(C12H10O4N2)Cl2 (C2): calculated and measured properties

### Volume
| source | value | notes |
|---|---|---|
| r2SCAN+rVV10 | 10.6 Å³/atom | calculated |
| measured | 11.06 Å³/atom | 173 K, diffraction |